Calculated properties

* PdPt2Si3 [P4mm]: SevenNet-l3i5 (machine-learned potential) volume 15 Å³ per atom
* HfTa3O8 [R-3]: GGA-PBEsol volume 11 Å³ per atom
* WReSe4 [P-6m2]: PBE+D3(BJ) volume 20 Å³ per atom
* Cu3In2AlO6 [C2/m], uniaxially strained by +4.5% along [001]: PBEsol+D3 volume 12 Å³ per atom
* Ba2SnTiO6 [Fm-3m]: PET-MAD-S 1.6 (machine-learned potential) volume 13 Å³ per atom
* WSTe [R3m]: PBE+D3(BJ) volume 20 Å³ per atom
* Fe8CuNi3 [P-3m1], at 4 GPa: GGA-PBEsol volume 11 Å³ per atom
* InAl3O6 [R-3]: MACE-MPA-0 (machine-learned potential) volume 10 Å³ per atom
* TiWO5 [Pmn21], (010) biaxial strain, ε = -1%: GGA-PBEsol volume 13 Å³ per atom
* ZrAl3-type Pd3Mg: GGA-PBEsol volume 15 Å³ per atom
* GaP [R-3m]: CHGNet 0.3.0 (machine-learned potential) volume 21 Å³ per atom [expt.: GaP (F-43m): volume 20.24 Å³/atom (diffraction)]
* Ru3Ni [P-6m2], (0001) biaxial strain, ε = +3%: r²SCAN volume 13 Å³ per atom
* Ba3Mg2HgB3O9F3 [R3]: GGA-PBE volume 15 Å³ per atom
* ScPb2TaO6 [Pmm2], +1% biaxial strain in the (001) plane: GGA-PBEsol volume 14 Å³ per atom
* SnSeN2S [I-4m2]: WC volume 16 Å³ per atom
* Mg3Zn3STe5 [P3m1]: PBEsol+D3(BJ) volume 28 Å³ per atom
* Sr2RuTiO6 [P4/mmm], (001) biaxial strain, ε = +0.8%: GGA-PBE volume 12 Å³ per atom
* Al4Te2SeS [P3m1], -1.5% biaxial strain in the (0001) plane: PBE+D3(BJ) volume 26 Å³ per atom
* Ta3VO10 [Amm2], (001) biaxial strain, ε = +1.6%: PET-OMAD-S (machine-learned potential) volume 17 Å³ per atom
* LiTaO3 [Cmcm]: GGA-PBE volume 14 Å³ per atom [expt.: LiTaO3 (R3c): volume 10.56 Å³/atom (diffraction)]
* SnGeSi2O8 [Immm], at 6 GPa: PET-OMAD-S (machine-learned potential) volume 9 Å³ per atom
* ScCu2GaO4 [P-31m]: GGA-PBEsol volume 12 Å³ per atom
* La2ScInO6 [Fm-3m]: r²SCAN volume 14 Å³ per atom
* Ge3N4 [P31c]: PET-OMat-S (machine-learned potential) volume 13 Å³ per atom
* MoSSe [P-3m1]: PBE+rVV10L volume 19 Å³ per atom
* L11 PtCu: PET-MAD-S 1.6 (machine-learned potential) volume 14 Å³ per atom
* Hf3ZrS3Se5 [P3m1]: PET-OMAD-S+D3(BJ) (machine-learned potential) volume 22 Å³ per atom
* W3Si [P42/nbc]: GGA-PBEsol volume 15 Å³ per atom
* β-Fe2PO5, uniaxially strained by +0.8% along [001]: r²SCAN volume 11 Å³ per atom [expt.: unstrained Fe2PO5 (I41/amd): volume 11.13 Å³/atom (17 K, diffraction)]
* NbP [I41md], (100) biaxial strain, ε = -0.8%: GGA-PBEsol volume 15 Å³ per atom
* Al2NP [R3m], uniaxially strained by -1.5% along [0001]: PET-OMat-S+D3(BJ) (machine-learned potential) volume 15 Å³ per atom
* half-Heusler CePdBi: PET-OMat-S (machine-learned potential) volume 27 Å³ per atom